Computed values

- hexagonal ScMn$_{6}$Sn$_{6}$ (space group No. 191): GGA-PBE average volume per atom 17 Å³/atom
- rhombohedral ordered Mg$_{0.5}$Zn$_{0.5}$Fe$_{2}$O$_{4}$ (space group No. 160): r2SCAN+U average volume per atom 11 Å³/atom
- orthorhombic BaOs$_{2}$O$_{6}$ (space group No. 38): r2SCAN meta-GGA average volume per atom 14 Å³/atom
- cubic Cs$_{2}$PbHgCl$_{6}$ (space group No. 225): r2SCAN+rVV10 average volume per atom 32 Å³/atom
- rhombohedral CaMnN$_{2}$ (space group No. 166): r2SCAN+rVV10 average volume per atom 11 Å³/atom
- monoclinic Cs$_{2}$Pb$_{3}$F$_{14}$ (space group No. 12): r2SCAN meta-GGA average volume per atom 20 Å³/atom
- La5Sn3 (space group I4/mcm), no spin: GGA-PBE average volume per atom 33 Å³/atom
- rhombohedral Li$_{6}$ZnON$_{2}$ (space group No. 166): HSE06 hybrid DFT average volume per atom 10 Å³/atom
- tetragonal ordered LiSr$_{0.5}$Ca$_{0.5}$H$_{3}$ (space group No. 123): r2SCAN+rVV10 average volume per atom 10 Å³/atom
- RbFe2Cl2F5 (space group I4/mmm): r2SCAN+rVV10 average volume per atom 17 Å³/atom
- cubic Ce$_{3}$Sn (space group No. 221): GGA-PBE average volume per atom 28 Å³/atom [expt.: volume 29.90 Å³/atom (diffraction)]
- monoclinic Li$_{2}$Fe$_{3}$Mo$_{3}$O$_{8}$ (space group No. 12): r2SCAN+U average volume per atom 11 Å³/atom
- Ta2Os4PtAu (space group I4/mmm): GGA-PBE average volume per atom 15 Å³/atom
- hexagonal Pd$_{6}$In$_{2}$Si (space group No. 189): r2SCAN meta-GGA average volume per atom 16 Å³/atom
- YZrN (space group R-3m), no spin: rev-vdW-DF2 average volume per atom 18 Å³/atom
- orthorhombic Cs$_{2}$InBr$_{5}$ (space group No. 63): r2SCAN+rVV10 average volume per atom 39 Å³/atom